First-principles data

lead tin telluride PbSnTe₂ (Amm2, No. 38)
functional: rev-vdW-DF2
formation energy: -0.3 eV per atom

manganese monogermanide (MnGe) (P6/mmm, No. 191), spin-paired calculation
functional: r2SCAN+rVV10
volume: 14 Å³ per atom

intermetallic Ti₃Sn (Pmmn, No. 59)
functional: PBEsol
density of states within about 0.2 eV of the Fermi level: 1.095 states/eV per atom

uranium iron phosphide UFe₂P₂ (P4/nmm, No. 129), biaxially strained by +1.5% in the (001) plane
functional: PBEsol
net magnetic moment: 0.1 μB per atom

zirconium cobalt phosphide ZrCo₂P₂ (P3̄m1, No. 164)
functional: revTPSS
calculated band gap: 0.0 eV

Sr2Ca2Bi2Se (I4/mmm), at 2 GPa
functional: PBEsol
volume: 33 Å³ per atom

intermetallic CoCu₃Ni₄ (P4/mmm, No. 123)
functional: PBEsol+DMFT
largest lasting moment of a d shell in the paramagnet: 1.125 μB
largest instantaneous moment of a d shell: 1.694 μB
mass enhancement of the quasiparticles: 2.389

Ba2BiTaO6 (C2/m), +0.75% uniaxial strain along [001]
functional: HSE06
volume: 16 Å³ per atom

HfZrSTeSe₂ (Pm, No. 6), -2.25% biaxial strain in (100), no Poisson relaxation
functional: LDA
density of states within about 0.2 eV of the Fermi level: 0.166 states/eV per atom

Zr₃PO (R3̄, No. 148)
functional: SevenNet-0 (machine-learned potential)
remark: without LO-TO splitting
highest zone-center phonon frequency: 413 cm⁻¹

cesium iridium sulfide Cs₄IrS₄ (C2/m, No. 12)
functional: r2SCAN
remark: not the ground state
calculated band gap: 0.3 eV

intermetallic Mg₂WMo (P4mm, No. 99)
functional: PBEsol
density of states within about 0.2 eV of the Fermi level: 0.720 states/eV per atom
mean Fermi velocity: 3.501 10⁵ m/s

Hg2ZnSSe2 (Cmc21)
functional: evGW0@r2SCAN
calculated smallest direct gap: 0.594 eV

cesium sodium indium chloride (Cs₂NaInCl₆) (Fm3̄m, No. 225)
functional: PET-OMat-S (machine-learned potential)
volume: 31 Å³ per atom

intermetallic Mo₄WAl (C2/m, No. 12), biaxially strained by -2% in the (001) plane
functional: r2SCAN
longest distance from Mo to its first shell of neighbours: 3.254 Å
strain normal to the (001) plane: 1.714 %

thallium copper oxide TlCuO₂ (P6₃/mmc, No. 194), biaxially strained by +3% in the (0001) plane
functional: OFR2
remark: doubtful: the average over energy may be far from the value at the Fermi level itself, and can even change the other way
density of states within about 0.2 eV of the Fermi level: 0.708 states/eV per atom

intermetallic AgCu₄NiSn₂ (Pm, No. 6), biaxially strained by +2% in the (010) plane
functional: SevenNet-0 (machine-learned potential)
energy relative to the unstrained cell: 3.239 meV/atom
mean in-plane stress, positive in tension: 1.536 GPa

USbAs (P4/nmm, No. 129)
functional: r2SCAN
net magnetic moment: 0.6 μB per atom

intermetallic Zr₅Al₄ (P6₃/mcm, No. 193)
functional: MVS
density of states within about 0.4 eV of the Fermi level: 0.716 states/eV per atom

Mg3Cd2HgTe6 (Cm), +1.5% uniaxial strain along [100]
functional: PBEsol
volume: 34 Å³ per atom

gallium vanadate (GaVO₄) (I4₁/amd, No. 141)
functional: MS-PBEl
onset of strong absorption (10 per μm): 3.727 eV
reflectance at 589 nm: 16.70 %
refractive index at 589 nm: 2.382
extinction coefficient at 589 nm: 0.000
refractive index at 193 nm: 1.503
extinction coefficient at 193 nm: 1.187

intermetallic CoIn (Pm3̄m, No. 221)
functional: r2SCAN
bulk modulus: 126 GPa

intermetallic WCo₂Pt (I4̄m2, No. 119), ↑↓↑↓ spin stacking of (100) planes
functional: r2SCAN
density of states within about 0.4 eV of the Fermi level: 0.777 states/eV per atom
largest spin moment on one atom: 1.464 μB

magnesium orthogermanate (Mg₂GeO₄) (I4̄2d, No. 122), biaxially strained by -1.5% in the (001) plane
functional: HSE06
volume: 12 Å³ per atom
measured: unstrained Mg2GeO4 (Fd-3m): volume 10.01 Å³/atom (diffraction)